Computed values

compound; space group; system; method; remark; result; lab value
TiIrRuGe; No. 119; -; DFT (PBEsol); -; atomic volume 14.0 A^3/atom; -
Al2S2BrI; Pmm2; -; DFT (LDA); -; CBM effective mass 0.41 m_0; -
TiAuZn4; No. 191; -; DFT (PBEsol); -; "N(E) within ~0.2 eV of EF 0.502 states/eV per atom; Hill-averaged shear modulus GH 50.39 GPa; Young's modulus E in the Hill approximation 133.2 GPa; elastic modulus C11 218.9 GPa; elastic modulus C12 92.24 GPa; elastic modulus C13 71.54 GPa"; -
NiAgPb4; P4/mmm; -; OFR2; -; atomic volume 25.1 A^3/atom; -
ScGeSbTe4; No. 160; -; r2SCAN+rVV10; -; atomic volume 30.1 A^3/atom; -
MgCdS2; R3m; +1% uniaxial strain along [0001]; DFT (PBEsol); -; "lowest zone-center optical phonon frequency (negative if imaginary) 59.60 cm-1; average κL at 300 K 12.12 W/mK; lattice thermal conductivity perpendicular to the c axis at 300 K 13.56 W/mK; κph ∥ c at 300 K 9.259 W/mK; mean phonon thermal conductivity κph at 300 K, excluding phonon-isotope scattering 12.56 W/mK"; -
HfPb2GeO8; No. 44; -; PET-OMat-S+D3(BJ) (machine-learned potential); -; atomic volume 12.7 A^3/atom; -
ordered Mg0.5Zn0.5S0.25Se0.75; No. 156; +1% uniaxial strain along [11-20]; r2SCAN+D3(BJ)-ATM; -; atomic volume 23.4 A^3/atom; -
SrAu2MgGe; No. 44; -; DFT (PBEsol); -; bulk modulus K 70 GPa; -
AgIn2PSe2; No. 119; -1% biaxial strain in the (001) plane; optPBE-vdW; -; "strain energy 0.944 meV per atom; average in-plane normal stress (+ tensile, − compressive) -0.527 GPa"; -
Ba3P2O8; No. 166; -; DFT (PBEsol); -; "lowest zone-center optical phonon frequency (negative if imaginary) 59.57 cm-1; mean clamped-ion dielectric constant 3.384; long-wavelength refractive index n∞ averaged over polarisation directions 1.839; birefringence Δn (ne − no) -0.004"; refractive index 1.645 (at 589 nm, greatest principal value)
ZnTa2N4; No. 227; -; r2SCAN+D3(BJ)-ATM; -; atomic volume 11.8 A^3/atom; -
Al4BNPAs3; Cm; -; hybrid DFT (HSE06); -; CBM effective mass 0.47 m_0; -
Hg4Zn4Se5S3; P1; -; r2SCAN+D4; doubtful: it includes the strain energy of another functional's geometry; excess enthalpy over a mechanical mixture of Pna21 HgZnS2 and Pna21 HgZnSe2 1.638 meV per atom; -
theta-Al2O3; -; -1.5% uniaxial strain along [010], other dimensions held; DFT (PBEsol); -; static dielectric constant ε0 8.7; unstrained Al2O3 (hexagonal, R-3c): static permittivity 9.4
Hf2TiRh9; No. 164; -; r2SCAN+SOC; -; E_form -0.74 eV per atom; -
Na2SnCl4F2; No. 12; -; DFT (LDA); doubtful: it includes the strain energy of another functional's geometry; E_form -1.92 eV per atom; -
ordered Hf0.5Zr0.5IrAs; No. 115; -; hybrid DFT (HSE06); -; lowest zone-center optical phonon frequency (negative if imaginary) 109.4 cm-1; -
SrAgSCl; P4/nmm; -; r2SCAN+D3(BJ)-ATM; -; calculated bandgap 1.72 eV; -
AlB3N3P; R3m; -; GFN1-xTB (tight binding); -; atomic volume 8.8 A^3/atom; -
NaCl-type CsF; -; +2.25% biaxial strain in the (001) plane; vdW-DF2; -; atomic volume 29.1 A^3/atom; unstrained CsF (Fm-3m): volume 27.11 Å³/atom (diffraction)
Sc3Pt2Ga; No. 123; -; r2SCAN+SOC; -; atomic volume 18.0 A^3/atom; -
LiTaRuGe; F-43m; -; DFT (PBEsol); -; bulk modulus K 191 GPa; -
ordered Mg0.5Zn0.5Te; No. 115; +1.2% uniaxial strain along [001]; PET-MAD-S 1.6 (machine-learned potential); -; atomic volume 31.1 A^3/atom; -
Cd3SnTe4; No. 166; on the lattice of Pb3SnTe4; DFT (PBEsol); without LO-TO splitting; highest Γ-point phonon frequency 110 cm-1; -
Rb3SeO4H; No. 215; -; DFT (LDA); -; atomic volume 20.3 A^3/atom; -
ordered CuInS0.5Te0.5Se; No. 5; -; SCAN; doubtful: it includes the strain energy of another functional's geometry; excess enthalpy over a mechanical mixture of C2 Cu2In2SSe3 and C2 Cu2In2STe3 5.228 meV per atom; -
MgTaRh2; No. 123; -; DFT (PBEsol); -; E_form -0.53 eV per atom; -
FrLuS2; No. 194; -; DFT (r2SCAN); -; CBM effective mass 0.44 m_0; -
In2SnBi2; No. 12; +1% biaxial strain in the (100) plane, other dimensions held; DFT (PBEsol); doubtful; N(E) within ~0.2 eV of EF 0.462 states/eV per atom; -
GeO2; No. 46; +1% uniaxial strain along [100]; TASK; -; calculated bandgap 5.61 eV; unstrained GeO2 (rutile, P42/mnm): band gap 4.68 eV (10 K, optical absorption)
ZrNbCO; No. 123; on the lattice of ZrNbCN; WC; -; calculated bandgap 0.00 eV; -